DFT results

Al3NO3 (R-3m, No. 166), N-site Ge, 1 in every 4 substituted
functional: PBEsol
substitution energy: 8.78 eV

Cd2HgSeTe2(11-20) surface (P3m1, No. 156), 6.7 Å slab
functional: HSEsol
electron affinity: 3.83 eV

WGeSi (Amm2, No. 38), neutral Ge monovacancy (next to 2 Ge, 3 Si and 5 W), 24-site supercell, all Δμ = 0 relative to the elemental phases
functional: PET-MAD-S 1.6 (machine-learned potential)
formation energy: 1.16 eV

strontiofluorite (strontium difluoride), (111) slab, 16.6 Å slab
functional: WC
E_vac − E_VBM: 7.72 eV
measured: SrF2 (Fm-3m): ionisation energy 10.96 eV (printed as work function, counted from valence band top)

CaGa2(11-20) surface (P63/mmc, No. 194), 9.0 Å slab
functional: PBE
surface energy γ: 0.97 J m-2

β-InGaO3(100) surface, 12.7 Å slab
functional: LDA
calculated minimum direct energy gap: 1.731 eV
measured: bulk InGaO3 (β-Ga2O3 type, C2/m): band gap 3.3 eV (approximate)

Cd5ZnO6 (P-3m1, No. 164), neutral O monovacancy (site 1 of 3), 36-site supercell, all Δμ = 0 relative to the elemental phases
functional: MACE-MPA-0 (machine-learned potential)
formation energy: 3.34 eV

EuGe2-type CaSi2 (P-3m1)
functional: PBEsol
length of lattice vector a: 3.879 Å
unit-cell edge length c: 4.816 Å
measured: a = 3.85, c = 5.2 Å (diffraction)

α-copper(II) metavanadate(100) surface (P-1, No. 2), 13.3 Å slab
functional: r2SCAN+D3(BJ)
remark: doubtful
max. atomic spin moment ms: 0.634 μ_B

Na4SiGeS5O (Cm, No. 8)
functional: PBEsol+D3(BJ)
electron effective mass m*: 0.51 m_0

Ga3Al2P5(010) surface (Cm, No. 8), 5.7 Å slab
functional: HSE06@PBE
calculated band gap: 1.12 eV

TiSTe, neutral Te-on-Ti antisite in a sheet, under +3% of biaxial strain in its plane, 36-atom cell
functional: r2SCAN+D3(BJ)-ATM
average DOS within approximately ±0.4 eV of the Fermi level: 0.312 states/eV per atom

TaNb7N8 (Fmm2, No. 42), neutral Nb monovacancy (site 1 of 4), periodic cell with 32 atoms
functional: r²SCAN
average DOS within approximately ±0.4 eV of the Fermi level: 0.194 states/eV per atom

HfC (hafnium(IV) carbide) (P63mc, No. 186), C-site N (site 2 of 2), 1 in every 16 substituted
functional: PBE0
remark: doubtful: the k-mesh, or the interpolation on it, may be too coarse
calculated widest gap in the density of states around EF: 1.363 eV
total magnetization of the cell: 0.500 μ_B
max. atomic spin moment ms: 0.029 μ_B

L11 NiCu(11-20) surface, 6.2 Å slab
functional: r²SCAN
remark: doubtful: it includes the strain energy of another functional's geometry
surface energy γ: 2.17 J m-2

PbMgSeTe (R3m), Ga substituting for Pb, 1 in 7
functional: LDA
remark: doubtful: it includes the strain energy of another functional's geometry
substitution energy: 0.70 eV